Simulation summary

According to PET-MAD-S 1.6 (machine-learned potential), KNaPbPN (Pmm2) has a volume of 26 Å³ per atom.

At the LDA level, a Nb atom occupying a W lattice site (Nb<sub>W</sub>) in a sheet of WSe<sub>2</sub> (11.1% Nb) shows a work function of 5.6 eV.

According to r²SCAN, In<sub>2</sub>Ga<sub>2</sub>SbAs<sub>3</sub> (R3m) has a lattice constant a of 4.242 Å and a lattice constant c of 41.89 Å.

At the PBE+D3(BJ) level, a Sb atom occupying a W lattice site (Sb<sub>W</sub>) (site 2 of 2) in TaNbW<sub>2</sub>S<sub>8</sub> (Pmm2) (1 in 4) shows a substitution energy of 4.1 eV.

At the PET-OMat-S (machine-learned potential) level, a neutral Cs vacancy defect (v<sub>Cs</sub>) (6-fold site) in cubic Cs<sub>3</sub>AlF<sub>6</sub> (40-atom cell, from the pure elements) (remark: doubtful: the cells may differ in a second way, such as a distortion that only some of them made, so their differences needn't come from the stated change) shows a formation energy of 4.1 eV.

According to PBEsol, beta-AlCo has a volume of 11 Å³ per atom.

According to r²SCAN, FeCo<sub>4</sub>Pd (Cm) has a net magnetic moment of 1.7 μB per atom.

At the PBEsol level, MgCo<sub>3</sub>O<sub>4</sub> (C2/m) (remark: not the ground state) shows a lattice constant a of 9.773 Å, a lattice constant b of 2.892 Å, a lattice constant c of 5.316 Å, a density of 6.010 g/cm³, a mean distance to the nearest neighbour of 2.036 Å and a β of the conventional cell of 102.9 °.

According to r2SCAN+rVV10, a sheet of InSe (R3m) (3 layers) has an ionization potential of 5.8 eV.

According to LDA, the CuAsN<sub>2</sub>(1 1 0) surface (I-42d) (4.8 Å film) has a calculated band gap of 0.0 eV.

At the PBEsol level, neutral antisite C on the Si sublattice (C<sub>Si</sub>) (next to 1 C) in Si<sub>3</sub>CSn<sub>2</sub> (P3m1) (24-atom cell) shows a density of states within about 0.4 eV of the Fermi level of 0.179 states/eV per atom.

At the vdW-DF level, AlCu (R-3m) shows a volume of 15 Å³ per atom. In experiments on AlCu (C2/m), the volume is 14.03 Å³/atom (diffraction).